C4H4O2 [P2_1, No. 4] by HSE06+D3 -> V/N 10 Å³ per atom; vs measured: volume 10.77 Å³/atom (262 K, diffraction)
Hf2TiWNi2Si6 [Cm] by MS0 (remark: doubtful: it includes the strain energy of another functional's geometry) -> E_form -0.3 eV per atom
Co4Al3Si [R3, No. 146] by PET-OMat-S (machine-learned potential) -> lowest ω_opt(Γ) (< 0 if imaginary) 156.2 cm⁻¹
Cd3HgS3Se [P4/mmm, No. 123] by DFT-PBEsol -> bulk modulus B 81 GPa
stannite Cu2CdGeTe4 by PET-OMat-S (machine-learned potential) -> E_form -0.2 eV per atom
cobalt distannide [I4/mcm, No. 140], +2% uniaxial strain along [100] by DFT (LDA) -> calculated energy gap 0.0 eV
UPdGe [P-62m, No. 189] by BEEF-vdW (remark: doubtful: it includes the strain energy of another functional's geometry) -> E_form -0.4 eV per atom
SrAu2O2 [I41/amd] by MACE-MPA-0 (machine-learned potential) -> C11 91.71 GPa, C12 22.93 GPa, C13 46.35 GPa, C33 147.6 GPa, C44 -30.95 GPa
SbB3N4 [Amm2] by optB88-vdW -> DOS near EF (about ±0.2 eV) 0.113 states/eV per atom
MnAuNiAl [Pmmm, No. 47], on the lattice of MnRhNiAl by rMS-RPBEl -> DOS near EF (about ±0.2 eV) 0.500 states/eV per atom, Fermi velocity averaged over the Fermi surface 4.980 10⁵ m/s, degree of spin polarisation around EF -38.21 %, largest on-site spin moment 3.628 μ_B
CuInSeS [Cc, No. 9], P1 order with 67% unlike pairs by mBEEF (remark: doubtful: it includes the strain energy of another functional's geometry) -> total energy with respect to the Cc-ordered phase -0.647 meV per atom
C5F2BrI2N [P21/c] by r2SCAN+D3(BJ) -> E_form -0.3 eV per atom
Li3AuZn [C2/c] by DFT (LDA) -> DOS near EF (about ±0.2 eV) 0.315 states/eV per atom
Fe3NiN4 [P-43m] by DFT-PBEsol -> DOS near EF (about ±0.2 eV) 0.593 states/eV per atom
Ag8Pb [I4/mmm, No. 139] by DFT-PBEsol -> E_form 0.0 eV per atom
HfPd2In [P4/mmm, No. 123], +1.6% biaxial strain in the (001) plane, other dimensions held by DFT (LDA) -> DOS near EF (about ±0.2 eV) 0.525 states/eV per atom, Fermi velocity averaged over the Fermi surface 3.903 10⁵ m/s, strain energy 8.898 meV per atom, average in-plane stress (tensile positive) 5.019 GPa
FeCu2Au [R-3m] by vdW-DF-cx -> DOS near EF (about ±0.2 eV) 0.595 states/eV per atom, Fermi velocity averaged over the Fermi surface 4.728 10⁵ m/s, degree of spin polarisation around EF -47.22 %, largest on-site spin moment 2.614 μ_B
AlGa4NAs4 [R3m, No. 160] by PET-MAD-S 1.6 (machine-learned potential) -> V/N 20 Å³ per atom
CdMnTe2 [Cm, No. 8], +2% biaxial strain in the (001) plane by DFT-PBEsol -> largest on-site spin moment 4.148 μ_B, strain energy 5.089 meV per atom, average in-plane stress (tensile positive) 1.307 GPa
Zr4Ir4FeCoNi2Al4 [I-42m, No. 121], +1.5% biaxial strain in the (001) plane by DFT-PBEsol -> V/N 15 Å³ per atom
CuAu-ordered GaP0.5As0.5 [P-4m2, No. 115] by rev-vdW-DF2 -> V/N 22 Å³ per atom
C4H4GaI3N2 [P-1, No. 2], -3.6% biaxial strain in the (010) plane by r2SCAN+D4 -> V/N 19 Å³ per atom; vs measured: unstrained C4H4GaI3N2 (P-1): volume 19.56 Å³/atom (123 K, diffraction)
LiAgCu4Ga2S8 [Amm2, No. 38] by DFT-r2SCAN -> longest Ga bond length in the first coordination shell 2.300 Å
Ti3TaNb2GeSi2 [Cm] by DFT-PBEsol -> DOS near EF (about ±0.4 eV) 0.777 states/eV per atom, total energy with respect to the Amm2-ordered phase -0.120 meV per atom
Ru6Cu2IrCo6 [Cm, No. 8], -0.8% uniaxial strain along [001] by DFT-HSE06 (remark: not the ground state) -> calculated energy gap 0.0 eV
BePb3S4 [I-42m, No. 121] by DFT-HSE06 -> calculated lowest direct band-gap energy E_dir 0.872 eV, directionally averaged hole effective mass (harmonic mean) 0.464 m_0
C12H8N2O4 [P-1, No. 2] by r2SCAN+D3(BJ) -> a 3.617 Å, cell length b 6.342 Å, c lattice constant 10.71 Å, density 1.695 g cm⁻³, mean nearest-neighbor separation 1.159 Å; vs measured: a = 3.738, b = 6.393, c = 10.779 Å (single crystal, 298 K, single-crystal X-ray diffraction, on the paper's own axes)
Ba2SrTi3O9 [Cm, No. 8] by DFT-r2SCAN (remark: doubtful) -> directionally averaged hole effective mass (harmonic mean) 1.216 m_0
TiAu4 [I4/m] by MS1 (remark: doubtful: it includes the strain energy of another functional's geometry) -> E_form -0.4 eV per atom
MgCdZn4O6 [P3m1] by DFT-PBEsol (remark: doubtful: the gap is so narrow that the bands may be inverted) -> directionally averaged hole effective mass (harmonic mean) 0.489 m_0
PtV2Ge4 [R-3m, No. 166] by HISS -> magnetic moment per atom 0.7 μB per atom
carbon dioxide [I-42d, No. 122] by DFT-HSE06 -> bulk modulus B 161 GPa; vs measured: bulk modulus 136 GPa (V (partially collapsed β-cristobalite), EOS fit to 8-65 GPa data, XRD equation of state)